Simulation summary

We ran LDA on Br6Mo (P-31m, #162) and found that its volume per atom is 25.8 Å3/atom.
We ran PBEsol on Na2SrSnS4 (I-42m) and found that its volume per atom is 22.5 Å3/atom. Measurements on Na2SrSnS4 (R3c) find a volume of 24.32 Å³/atom (296 K, diffraction).